First-principles data

According to crystal optics for second-harmonic generation (r²SCAN's bands, shifted to HSE06's gap), lead carbonate (R3m) (wavelength: 1064) has a refractive-index anisotropy at 1064 nm of 0.271 and a shortest wavelength generated by phase-matched frequency doubling of 258 nm. In experiments on PbCO3 (cerussite, Pnma), the size of the birefringence is 0.274 (single crystal, natural gem mineral).
According to PBEsol, Sc2RhO2 (I4/mmm) has a ρ of 5.35 g/cm³ and a total DOS at the Fermi energy of 0.59 per eV per atom.
At the r2SCAN level, ThOBr2 (P2_1/m) shows a total (electronic + ionic) dielectric constant of 10.1.
According to r2SCAN, ReAlGe (P4/nmm) has a ρ of 11.05 g/cm³, an energy relative to competing phases of 33 meV atom⁻¹ and a cohesive energy of 5.18 eV atom⁻¹.
At the r2SCAN level, La2Ge2NH (R3m) shows a ΔEf of -0.98 eV atom⁻¹.
According to HSE06, Cd3(BO3)2 (C2/m) has a calculated direct gap Eg^dir of 3.35 eV.
At the HSE06 level, SrZnSn2O6 (R3) shows a calculated electronic band gap of 3.08 eV.
According to an independent-particle absorption spectrum (r²SCAN+rVV10, shifted to HSE06's gap), Pb3(CN2)S2 (C2/m) (gap: HSE06, wavelength: 589, thickness: 500) has a calculated optical absorption edge minus bandgap of 0.22 eV, a refractive index n (λ = 589 nm) of 3.32 and a refractive-index anisotropy at 589 nm of 0.555.
At the r2SCAN level, Mg2Zn3Al (P6_3/mmc) shows a total solar absorptance of a smooth, flat surface of 20 %, a plasmonic FOM (−Re ε/Im ε) at 300 nm of 2.93, a 300 nm reflectivity of 83 %, a luminous transmittance in daylight (10 nm film) of 10 % and a polarization contrast in reflectance at 300 nm of 2 points.
According to r2SCAN, Ti2Ga (P6_3/mmc) has a ΔEf of -0.46 eV atom⁻¹. Experiment gives Ti2Ga (P63/mmc) a formation enthalpy of -117 kJ/mol, or -0.404 eV per atom (give or take 0.015, by high-temperature direct synthesis calorimetry).
At the r²SCAN, from the optical spectrum level, KAuCd4As2 (R-3m) (wavelength: 633, thickness: 10) shows a free-carrier plasma energy of 3.64 eV.
According to r2SCAN, lithium hexafluoroaluminate (C2) (remark: without LO-TO splitting) has a top zone-centre optical mode of 633 cm^-1.
According to r2SCAN, copper cobalt sulfide (Fd-3m) has a V/N of 15.0 Å3/atom. As measured, it has a volume of 15.14 Å³/atom (diffraction).
At the r2SCAN level, CaSmCuNiO6 (R3) shows a ρ of 6.45 g/cm³ and an energy relative to competing phases of 57 meV atom⁻¹.
According to linear response in PBEsol, B20 PdAl has an electron-phonon mass enhancement parameter λ of 0.20.
At the HSE06 level, barium azide (C2/m) shows an electronic contribution to the dielectric constant of 2.61, a lowest optical phonon frequency at Γ of 99 cm^-1 and a highest optical phonon frequency for q → 0 including the nonanalytic term of 2316 cm^-1.
According to r²SCAN with independent particles and G0W0's gap, La2TiO4S (Imm2) has an IPA optical dielectric constant of 4.11.
According to r2SCAN, Ca2Ni2GaC (Immm) has a calculated electronic band gap of 0.00 eV.
At the r²SCAN+D4 level, BiS2 (C2/m) shows a mh* along the heaviest direction of 2.23 m0, an energy separation to the next band at the valence band maximum of 0.14 eV and a complexity factor Nv*K* for holes of 4.0.
According to HSE06, LiCa2C3H (P4/mbm) has a calculated direct gap Eg^dir of 2.35 eV.
According to PBEsol, KRuAs (P4/nmm) has a λ⟨ω²⟩ of 71 meV² and a logarithmic average phonon frequency ω_log of 13.4 meV.
At the r2SCAN level, CaBe2Ge2-type SrPd2Sb2 shows an average interband ε2 from 800 to 2500 nm of 34.9, a ⟨σ_abs⟩/V over the 700–1350 nm band for a small sphere in H₂O of 5.9 μm² per μm³ and a ⟨σ_abs⟩/V over the 400–700 nm band for a small sphere in H₂O of 30.3 μm² per μm³.
At the HSE06 level, SmMn3Sb3 (Cmcm) (remark: 4f levels left out) shows a calculated electronic band gap of 0.46 eV.
According to r2SCAN, SrPt2Zn3 (P6/mmm) has a ΔEf of -0.67 eV atom⁻¹.